Computed values

With GGA-PBE, we obtain for TaFeBa2O6 (P4/mmm) (+1.5% isotropic strain within the (001) plane) (remark: not the ground state) an atomic volume of 14.0 Å3/atom.
With GGA-PBE, we obtain for Au (Im-3m) an atomic volume of 18.0 Å3/atom. As measured, Au (Fm-3m) has a volume of 16.88 Å³/atom (293 K, diffraction).
Calculations on Sn2SSe2Te (P3m1) (at 4 GPa) with PBE+D3(BJ) yield an atomic volume of 23.7 Å3/atom.
Calculations on ordered Hf0.5Zr0.5O2 (Pc) (-0.8% isotropic strain within the (001) plane) with PET-OMAD-S (machine-learned potential) yield an atomic volume of 10.9 Å3/atom.